First-principles data

YAlGe in Cmcm by PBE -> volume 20.5 Å³/atom; vs experiment: volume = 20.31 Å³/atom (diffraction)
(11-20) wurtzite AlAs surface in P6_3mc, no. 186, slab thickness = 10.0 Å by HSE06 -> computed smallest direct gap 2.417 eV; vs experiment: bulk AlAs (F-43m): smallest direct gap = 3.13 eV (Gamma-Gamma)